DFT results

| crystal | symmetry | system | functional | remark | result | lab value |
|---|---|---|---|---|---|---|
| SrInP | Pnma | (100) surface, 3.7 Å film | DFT-PBEsol | - | calculated energy band gap 0.4 eV | - |
| InAl₃P₂As₂ | Cm | (0 1 0) facet, 8.0 Å thick film | hybrid DFT (HSE06) | - | surface energy 0.8 J/m2 | - |
| ZrRhZnIn | F4̄3m | (1 1 0) facet, 9.1 Å thick film | SG4 | - | workfunction 4.0 eV | - |
| Tl₂SnF₂Cl₄ | C2/m | - | hybrid DFT (HSE06) | - | calculated maximum bandgap in the neighbourhood of the Fermi energy 4.037 eV; calculated E_gap (HOMO-LUMO) 4.037 eV | - |
| BaSr3Cd4Sb4Br4 | Pm | - | PET-MAD-S 1.6 (machine-learned potential) | - | bulk modulus B0 24 GPa | - |
| Pd2AgSb | Fm-3m | (110) surface, 6.8 Å film | DFT-PBEsol | - | calculated energy band gap 0.0 eV | - |
| MgLa₂Ga₂ | - | (100)-oriented film, thickness ≈ 8 Å, indices referred to the ordered cell, Al substituted for the outermost Ga | hybrid DFT (HSE06) | - | workfunction 3.0 eV | - |
| Cu₂MnGaSe₄ | I4̄2m | substitutional zinc impurity at the gallium site (Zn_Ga), 1 in every 4 substituted | DFT-PBEsol | - | ΔE_sub 0.4 eV | - |
| Sr₂AsPF₂ | Pm | - | hybrid DFT (HSE06) | - | volume 20 Å3/atom | - |
| Ti5WGe2Si2 | Cmmm | (100) surface, 3.5 Å film | hybrid DFT (HSE06) | - | calculated energy band gap 0.0 eV | - |
| BaMoO₄ | P2₁/m | (0 0 1) facet, 14.9 Å thick film | HLE17 | - | electron affinity χ 3.0 eV | - |
| Ca₂RuIrO₆ | C2/m | - | MS2 | - | N(E) within ~0.4 eV of EF 0.337 states/eV per atom; spin polarization near the Fermi level -21.54 %; highest spin magnetic moment among all atomic sites 1.402 μB | - |
| Mg2Cd3Te5 | R3m | (11-20) surface, 4.6 Å film | hybrid DFT (HSE06) | - | calculated energy band gap 3.1 eV | Cd0.6Mg0.4Te (alloy, F-43m): band gap 2.35 eV (film, 5 K) |
| LaAgGa₆ | P4/mmm | neutral lanthanum vacancy (V_La), 32 atoms per supercell | r²SCAN-L | - | N(E) within ~0.4 eV of EF 0.314 states/eV per atom | - |
| Mg₂Sc₂Co | I4/mmm | (0 0 1) facet, 10.0 Å thick film | hybrid DFT (HSE06) | - | magnetization M 0.2 μ_B/atom | - |
| Cs2CaCl2I2 | I4/mmm | - | r²SCAN+D4 | - | calculated minimum vertical band gap 4.943 eV | - |
| Zr₂GaC | R3m | (112̄0) facet, 6.6 Å thick film | DFT (r2SCAN) | - | workfunction 2.7 eV | - |
| MgCd2SeTe2 | P3m1 | - | DFT (r2SCAN) | - | lattice constant a 4.508 angstrom; cell length c 22.07 angstrom | - |
| SrFe2P2 | I4/mmm | (101) surface, 3.6 Å film | DFT-PBEsol | - | workfunction 4.5 eV | - |
| U₂Fe₂Sn | P4/mbm | (1 0 0) facet, 3.6 Å thick film | DFT (LDA) | - | magnetization M 0.6 μ_B/atom | - |
| RuPdSb | F4̄3m | - | DFT-PBEsol | - | N(E) within ~0.4 eV of EF 0.589 states/eV per atom; modulus of rigidity (Hill average) 49.73 GPa; Young's modulus E in the Hill approximation 135.7 GPa; stiffness matrix element C11 232.8 GPa; stiffness matrix element C12 133.8 GPa; stiffness matrix element C44 49.88 GPa | - |
| anti-bixbyite Mg₃N₂ | - | substitutional bromine impurity at the nitrogen site (Br_N) (site 2 of 2), 1 in every 16 substituted | mBEEF | doubtful | net spin magnetization integrated over the cell 0.445 μB; highest spin magnetic moment among all atomic sites 0.007 μB | - |
| Pt7PdGe2Si6 | Pm | neutral Pt vacancy (site 4 of 7), 32-atom cell, from the pure elements | DFT-PBEsol | - | energy of formation 2.1 eV | - |
| rock salt KBr | Fm3̄m | (0 0 1) facet, 9.8 Å thick film | hybrid DFT (HSE06) | - | calculated energy band gap 5.5 eV | bulk KBr (Fm-3m): band gap 7.4 eV |
| Ba₄Zn₃CdO₄S₄ | Cm | - | evGW@r²SCAN | - | calculated energy band gap 3.9 eV | - |
| TiCoAl₂ | R3̄m | - | hybrid DFT (HSE06) | - | magnetization M 0.6 μ_B/atom | - |
| BaBrI | P6̄2m | - | r²SCAN-L | - | electron effective mass 0.61 m₀ | - |
| Nb₄W₃ | P1 | neutral tungsten vacancy (V_W) (next to 9 Nb and 5 W), 35 atoms per supercell | DFT (r2SCAN) | - | N(E) within ~0.4 eV of EF 0.806 states/eV per atom | - |
| ZrTiIr | C2/m | - | r²SCAN+SOC | - | N(E) within ~0.4 eV of EF 0.727 states/eV per atom | - |
| Pd₂AuSn | P4/mmm | substitutional cadmium impurity at the tin site (Cd_Sn), 1 in every 8 substituted | hybrid DFT (HSE06) | - | ΔE_sub -0.2 eV | - |
| BeZn₃Se₄ | P4̄3m | substitutional antimony impurity at the zinc site (Sb_Zn), 1 in every 12 substituted | DFT-PBEsol | - | net spin magnetization integrated over the cell 1 μB; highest spin magnetic moment among all atomic sites 0.296 μB | - |
| MnCr₂TiSe₆ | R3 | substitutional tin impurity at the chromium site (Sn_Cr) (site 1 of 2), 1 in every 6 substituted | SCAN+rVV10 | - | net spin magnetization integrated over the cell 1 μB; highest spin magnetic moment among all atomic sites 4.272 μB | - |